Calculated properties

HSEsol gives MgSc2S4 thiospinel a computed electronic band gap of 2.53 eV. In experiments on MgSc2S4 (Fd-3m), the band gap is 3.0 eV (powder, 300 K, optical).
r2SCAN predicts that rhombohedral CsPbF3 has a density ρ of 5.98 g/cm3, an energy above the convex hull of competing phases of -15 meV per atom and a cohesive energy per atom of 3.93 eV atom⁻¹. When CsPbF3 (Pm-3m) is measured, the density is 6 g/cm³.
r2SCAN predicts that Sc2NiAl [Fm-3m] has an atomic volume of 17.7 Å^3/atom.
r2SCAN predicts that PaBr4 [I41/amd] has a density ρ of 5.69 g/cm3, an energy above the convex hull of competing phases of 10 meV per atom and a cohesive energy per atom of 4.05 eV atom⁻¹. In experiments on it, the density is 5.9 g/cm³ (298 K).